Simulation summary

| compound | method | remark | highest Γ-point phonon frequency [cm^-1] | experiment |
|---|---|---|---|---|
| InP | GGA-PBEsol | without LO-TO splitting | 296 | highest zone-centre phonon = 308.2 cm⁻¹ (zincblende, 4.2 K, quoted from earlier work) |